Computed values

- antiperovskite Sc3InN (space group Pm-3m), +1.5% uniaxial strain along [001]: mBEEF volume per atom 18.1 Å^3/atom; vs experiment: unstrained Sc3InN (Pm-3m): volume 17.60 Å³/atom (diffraction)
- SrHg5Bi4 (space group P-3m1): r2SCAN volume per atom 31.8 Å^3/atom
- ZrTi3Si2 (space group Fmm2): PBEsol volume per atom 16.1 Å^3/atom
- Sr3Cr2N8 (space group R-3m): PBEsol volume per atom 14.5 Å^3/atom
- antimony (space group C2/m): HSE06+D3(BJ) volume per atom 28.7 Å^3/atom; vs experiment: Sb (R-3m): volume 30.14 Å³/atom (diffraction)
- Hf3In (space group P63/mmc): optB86b-vdW volume per atom 21.3 Å^3/atom
- H6SeSBr2 (space group R3m), +0.5% biaxial strain in the (0001) plane: r2SCAN+D3(BJ) (remark: doubtful: it relaxed to a cell whose proportions differ from the given one's by over 8%) volume per atom 15.5 Å^3/atom
- B2 TaRu (space group Pm-3m), at 1.5 GPa: PET-OMAD-S (machine-learned potential) volume per atom 15.4 Å^3/atom; vs experiment: TaRu (Pm-3m) at ambient pressure: volume 16.19 Å³/atom (diffraction)
- In3Al2N2Sb3 (space group R3m): r2SCAN volume per atom 24.3 Å^3/atom
- Ca2N2I (space group C2/c): PBEsol volume per atom 19.4 Å^3/atom
- Ga3Al2As5 (space group I-4m2), -2% biaxial strain in the (001) plane: PET-MAD-S 1.6 (machine-learned potential) volume per atom 22.4 Å^3/atom
- niobium monoboride (space group Pnma): rev-vdW-DF2 volume per atom 11.4 Å^3/atom; vs experiment: NbB (Cmcm): volume 11.39 Å³/atom (diffraction)